aluminum diboride [P6/mmm, No. 191], O_{B} defect, 6.25% O | r2SCAN | electronic DOS in a window of about ±0.4 eV centered on the Fermi energy: 0.123 states/eV per atom
Cd2Zn2Se3Te [C2], Bi substituting for Te, 1 in 4 | r2SCAN+rVV10 | substitution energy: 2.3 eV
tetragonal potassium azide [I4/mcm, No. 140] | HSE06 | elastic constant C44: 8.94 GPa | VRH Poisson's ratio: 0.253 | v_L (polycrystal): 4.340 km s⁻¹ | transverse sound velocity v_t of the polycrystalline aggregate: 2.497 km s⁻¹ | Θ_D (elastic): 321.2 K [observed: C44 8.8 GPa (ultrasonic)]
YBiO3 [R3c, No. 161], Sb_{Bi} defect, 1 in 6 | RS-DDH | calculated max. energy gap near E_F: 4.599 eV | calculated energy gap between occupied and unoccupied states: 4.599 eV [observed: YBiO3 (defective fluorite-type cubic, Fm-3m): smallest direct gap 3.6 eV (film, spectroscopic ellipsometry and optical transmission)]
Ca2GdYLi4Pb4 [C2/m, No. 12] | PBEsol | bulk modulus: 38 GPa
SrMgCu2Ga2 [C2/m, No. 12], Ca_{Mg} defect, 1 in 4 | PBEsol | substitution energy: 0.4 eV
YBiO2I2 [P4mm, No. 99], nanosheet, 2 layers | BEEF-vdW | energy of cleavage: 0.2 J/m²
CuSiO3 [P21/m], Hf substituting for Cu, 1 in 6 | rev-vdW-DF2 (remark: not the ground state) | total spin magnetic moment of the cell: 3 μ_B | highest spin magnetic moment among all atomic sites: 0.499 μ_B